First-principles data

| formula | space group | case | theory | remark | result | measured |
|---|---|---|---|---|---|---|
| SrBi2O6 | P-31m | - | r2SCAN | - | calculated bandgap 1.77 eV | optical gap = 2.0 eV (diffuse reflectance) |
| MoGa3 | Pm-3m | - | MN15-L | - | magnetization M 0.00 μ_B/atom | - |
| LaInF6 | R-3 | - | MGGAC | - | calculated E_g^dir 7.542 eV | - |
| Sr6Cu2AuBi3 | Immm | - | BEEF-vdW | - | calculated bandgap 0.27 eV | - |
| YSF | P-6m2 | - | HSE06 | - | volume per atom 16.7 A^3/atom | YSF (P63/mmc): volume = 19.88 Å³/atom (diffraction) |
| Mg3Hg3Se5Te | P3m1 | - | r2SCAN | without LO-TO splitting | highest optical phonon frequency at Γ 298 cm-1 | - |
| ordered Sn0.375Si0.625 | R3m | at 2 GPa | r2SCAN | - | calculated bandgap 0.26 eV | - |
| Co3Ni | Pm-3m | - | PBEsol | - | average DOS within approximately ±0.2 eV of the Fermi level 1.088 states/eV per atom; Fermi-surface average of v_F 2.905 10⁵ m/s; DOS spin polarization near E_F -72.20 %; maximum spin magnetic moment on a single atom 1.648 Bohr magnetons | - |
| K2PtF6 | Fm-3m | - | rev-vdW-DF2 | doubtful: it includes the strain energy of another functional's geometry | formation energy -2.26 eV/atom | K2PtF6 (P-3m1): formation enthalpy = -2055 kJ/mol (at 298 K, by solution calorimetry) |
| LiBrF6 | R-3m | - | DD-RSH-CAM | - | calculated bandgap 7.79 eV | - |
| tetragonal SrMoO4 | - | +0.75% biaxial strain in the (001) plane | PET-MAD-S 1.6 (machine-learned potential) | - | E(ε) − E(0) 0.669 meV atom⁻¹; mean in-plane stress σ_∥ (positive = tensile) 0.988 GPa | - |
| Ti3C2Ge | P6_3/mmc | - | PBEsol | - | formation energy -0.95 eV/atom | - |
| Pt3Cd | P-6m2 | - | PET-OMat-S (machine-learned potential) | - | softest optical mode frequency at q = 0 (negative if unstable) 42.71 cm-1 | - |
| Hf2InN | P6_3/mmc | +3% biaxial strain in the (11-20) plane, other dimensions held | optB88-vdW | - | calculated bandgap 0.00 eV | - |
| MgSc2Se4 | I-42m | - | HSE06 | - | calculated bandgap 3.13 eV | MgSc2Se4 (Fd-3m): band gap = 2.3 eV (powder, optical absorption) |
| ordered CdS0.25Se0.5Te0.25 | C2/m | - | PET-OMAD-S (machine-learned potential) | without LO-TO splitting | highest optical phonon frequency at Γ 193 cm-1 | - |
| ordered Sr0.75Ca0.25Se2 | P2 | +2.4% uniaxial strain along [001], other dimensions held | HSE06 | - | calculated bandgap 1.47 eV | - |
| BaZrSi2O7 | C2 | - | MACE-MPA-0 (machine-learned potential) | without LO-TO splitting | highest optical phonon frequency at Γ 929 cm-1 | - |
| ordered Sr1.5Ca0.5Si0.5Ge0.5O4 | C2 | - | r2SCAN | - | formation energy -2.99 eV/atom | - |
| SrPtWO6 | P312 | - | vdW-DF-C09 | - | hole conductivity effective mass (directional harmonic mean) 1.476 m0 | - |
| TiAl2Si2 | P-3m1 | - | r2SCAN-L | - | formation energy -0.08 eV/atom | - |
| Sn4O | Pm-3m | - | r2SCAN+rVV10 | - | volume per atom 22.9 A^3/atom | - |
| MgHg3SeTe3 | R3m | +1.6% biaxial strain in the (0001) plane | r2SCAN | without LO-TO splitting | highest optical phonon frequency at Γ 252 cm-1 | - |
| Sc2Te3 | R-3c | - | r2SCAN+D3(BJ) | - | calculated bandgap 0.60 eV | - |